We ran r2SCAN0 on orthorhombic CsTbCdSe3 (#63) and found that its volume is 32.1 Å³ per atom. In experiments on CsTbCdSe3 (Cmcm), the volume is 31.23 Å³/atom (153 K, diffraction).
We ran RPBE on orthorhombic molybdenum tribromide (MoBr3) (#59) (remark: it relaxed far from the starting structure) and found that its formation energy is -0.62 eV per atom. Measurements on MoBr3 (phase not stated) find a formation enthalpy of -283.7 kJ/mol, or -0.7351 eV/atom (298.15 K, equilibrium measurements).
We ran r²SCAN on orthorhombic Sm4GaSbS9 (#41) and found that its lattice constant a is 13.695 Å, its lattice constant b is 14.084 Å and its lattice constant c is 14.335 Å. In the lab, it shows a = 13.64, b = 13.983, c = 14.166 Å (293 K, diffraction, on the paper's own axes).
We ran r2SCANh on α-KNO3 (Pnma) (remark: of the electrons alone, at long wavelengths) and found that its refractive index is 1.43 and its birefringence is 0.156. Experimentally, KNO3 (Pnma) has a refractive index of 1.44 (orthorhombic nitre, at 589 nm, mean refractive index) and a size of the birefringence of 0.172 (niter, single crystal, at 589 nm).
We ran BEEF-vdW on orthorhombic Ba2BiInSe5 (#36) and found that its volume is 32.2 Å³ per atom. As measured, it has a volume of 30.29 Å³/atom (293 K, diffraction).
We ran revPBE+D3 on aluminum arsenide (AlAs) and found that its formation energy is -0.36 eV per atom. In the lab, it shows a formation enthalpy of -27.8 kcal/mol, or -0.603 eV/atom (298 K).
We ran GGA-PBEsol on orthorhombic potassium triniobate (KNb3O8) (#63) and found that its formation energy is -2.68 eV per atom.
We ran vdW-DF3-opt2 on calcite-type cobalt(II) carbonate and found that its formation energy is -1.22 eV per atom. Experimentally, it has a formation enthalpy of -713 kJ/mol (298 K).
When mixed-valence perovskite CsAuI3 is calculated with GGA-PBE, the formation energy is -0.73 eV per atom.
When tetragonal rutile stannic oxide is calculated with r²SCAN (remark: of the electrons alone, at long wavelengths), the refractive index is 2.03 and the birefringence is 0.0857. As measured, it has a refractive index of 1.997 (tetragonal, 293 K) and a size of the birefringence of 0.1 (cassiterite, single crystal, at 589 nm, natural mineral).
When Ba2YInTe5 (Cmc21) is calculated with r²SCAN, the lattice constant a is 4.568 Å, the lattice constant b is 20.480 Å and the lattice constant c is 14.323 Å. As measured, it has a = 4.514, b = 20.087, c = 14.093 Å (153 K, diffraction, on the paper's own axes).
We ran LAK on monoclinic NaBa2Cu3S5 (#12) (at the r2SCAN geometry) and found that its calculated band gap is 0.68 eV.
When Sr2(VO)3(SeO3)5 (Pnma) is calculated with LDA, the lattice constant a is 16.032 Å, the lattice constant b is 10.468 Å and the lattice constant c is 8.895 Å. In experiments on Sr2(VO)3(SeO3)5 (Pnma), a = 16.921, b = 10.644, c = 9.059 Å (293 K, diffraction, on the paper's own axes).
We ran BEEF-vdW on orthorhombic Cs2CuNbSe4 (#70) and found that its formation energy is -1.03 eV per atom.
When K2Ce(PO4)2 (I41/amd) (on the r2SCAN structure) is calculated with DD-r2SCANH with spin-orbit coupling, the calculated least direct gap is 4.69 eV. In the lab, K2Ce(PO4)2 (P21/c) shows a band gap of 2.46 eV (optical absorption).
When D88 Zr5Si3 is calculated with PBE+D3, the longitudinal speed of sound is 6.55 km/s, the transverse speed of sound is 3.88 km/s and the Debye temperature is 482 K. In experiments on Zr5Si3 (P63/mcm), the Debye temperature is 434 K (calorimetric, low-temperature specific heat).
We ran GGA-PBE on perovskite KCoF3 (Pm-3m) and found that its formation energy is -2.20 eV per atom.
When hexagonal Sc5Ga3 (#193) is calculated with PBE0, the net magnetic moment is 0.00 μB per atom.
When Rb2AgVS4 (Fddd) is calculated with GGA-PBEsol, the lattice constant a is 5.702 Å, the lattice constant b is 13.319 Å and the lattice constant c is 22.988 Å. Experiment gives it a = 5.82, b = 13.359, c = 23.184 Å (diffraction, on the paper's own axes).
When pyrite-type MnTe2 (Pa-3) is calculated with BEEF-vdW, the lattice constant a is 6.989 Å. In experiments on it, a = 6.951 Å (single crystal, single-crystal X-ray diffraction).
We ran PBE0 on orthorhombic zirconium triiodide (ZrI3) (#59) and found that its lattice constant a is 6.716 Å, its lattice constant b is 13.821 Å and its lattice constant c is 8.032 Å. In experiments on it, a = 6.679, b = 12.594, c = 7.292 Å (293 K, diffraction, on the paper's own axes).
When C15 LuRh2 (#227) is calculated with GGA-PBE, the lattice constant a is 7.478 Å. In experiments on it, a = 7.422 Å (diffraction).
We ran r²SCAN on ThCr2Si2-type LaPd2As2 and found that its lattice constant a is 4.336 Å and its lattice constant c is 10.401 Å.
When perovskite KNiF3 (Pm-3m) is calculated with r2SCANh, the lattice constant a is 3.991 Å. Experiment gives KNiF3 (Pm-3m) a = 4.015 Å (cubic perovskite).